1. Ge4S2SeTe [Pm]: rev-vdW-DF2 calculated band gap 0.6 eV
2. trigonal ordered GaSe$_{0.25}$S$_{0.75}$ [P$\bar{3}$m1, #164], P$\bar{3}$m1-ordered, unlike-pair fraction 17%: HSE06@PBE calculated band gap 2.1 eV
3. trigonal InAuI$_4$ [P$\bar{3}$m1, #164]: LDA calculated band gap 0.0 eV
4. trigonal WSSe [P3m1, #156], uniaxially strained by +1.5% along [11$\bar{2}$0], zero transverse strain: PBE+D3(BJ) calculated band gap 0.6 eV; vs expt.: WSSe (P3m1): optical gap 1.84 eV (film, 1 layer, photoluminescence band centre)
5. BiSbS$_3$, 2D sheet, both in-plane lattice constants changed by +1.6%: LDA calculated band gap 0.6 eV
6. tetragonal PdIrFe$_2$ [P4/mmm, #123], (001) biaxial strain, ε = +1.6%: GGA-PBE calculated band gap 0.0 eV
7. TaWS2Se2 [P3m1], +3% biaxial strain in the (0001) plane: PBE+D3(BJ) calculated band gap 0.0 eV
8. WTe$_2$, 2D sheet, both in-plane lattice constants changed by +2%: LDA calculated band gap 1.0 eV